Computed values

HSE06 gives Na2BaSiO4 (I-42m) a computed bandgap of 5.74 eV.
In the lab, BiOBr (P4/nmm) shows a band gap of 2.8 eV. HSE06 gives tetragonal bismuthyl bromide (P4/nmm) a computed bandgap of 3.08 eV.
HSE06 gives NaAgSn2Te3 (sodium silver tin telluride) (R3m) a computed bandgap of 0.92 eV.
HSE06 gives Cs2PdClF3 (Amm2) a computed bandgap of 3.89 eV.
Experiment gives AgAsSe2 (rocksalt (B1), Fm-3m) a band gap of 0.9 eV. HSE06 predicts that AgAsSe2 (R-3m) has a computed bandgap of 0.36 eV.
HSE06 predicts that Hg3TiMoO2F8 (Pc) has a computed bandgap of 3.29 eV.
HSE06 predicts that KCuO (potassium copper oxide) (Cmcm) has a computed bandgap of 2.38 eV.
r2SCAN gives NaLiNb2N4 (sodium lithium niobium nitride) (R-3m) a computed bandgap of 1.29 eV.
r2SCAN predicts that Li3GaGeO5 (Pna2_1) has a computed bandgap of 4.14 eV.
HSE06 gives Ge3Te2Se (P3m1) a computed bandgap of 0.68 eV.
HSE06 predicts that RbN4Cl (P-4m2) has a computed bandgap of 5.13 eV.
HSE06 predicts that NaInBr2 (sodium indium bromide) (R-3m) has a computed bandgap of 2.87 eV.
DD-r²SCANH with spin-orbit coupling predicts that Ba2ScHO3 (P4/nmm) has a computed bandgap of 5.86 eV.
DD-r²SCANH with spin-orbit coupling predicts that NaSrLaBr6 (P3) has a computed bandgap of 6.15 eV.
Experiment gives IrI3 (C2/m) a band gap of 1.49 eV (powder, 295 K, diffuse reflectance). HSE06 gives iridium triiodide (C2/m) a computed bandgap of 2.24 eV.
HSE06 predicts that KCdAs (potassium cadmium arsenide) (P4/nmm) has a computed bandgap of 0.83 eV.
HSE06 predicts that LiInSiTe4 (I-4) has a computed bandgap of 2.32 eV.
r²SCAN+rVV10 gives RbCaAs (rubidium calcium arsenide) (P4/nmm) a computed bandgap of 1.87 eV.
r2SCAN predicts that VB3O7 (P1) has a computed bandgap of 3.28 eV.
Experimentally, SnSe (orthorhombic layered (GeS type), Pnma) has a band gap of 0.8 eV (single crystal, 300 K, optical reflectance). HSE06 gives tin(II) selenide (Ama2) a computed bandgap of 0.79 eV.
HSE06 gives NaLaPdO3 (sodium lanthanum palladium oxide) (C2/m) a computed bandgap of 2.22 eV.
r2SCAN gives K2CoCuH6 (Fm-3m) a computed bandgap of 0.50 eV.
r2SCAN predicts that the Os-V-Ga compound Os2VGa (Fm-3m) has a computed bandgap of 0.00 eV.
Experimentally, CsSnIBr2 (alloy, Pm-3m) has a band gap of 1.62 eV (diffuse reflectance). G0W0 with spin-orbit coupling gives CsSnIBr2 (Pmc2_1) a computed bandgap of 1.91 eV.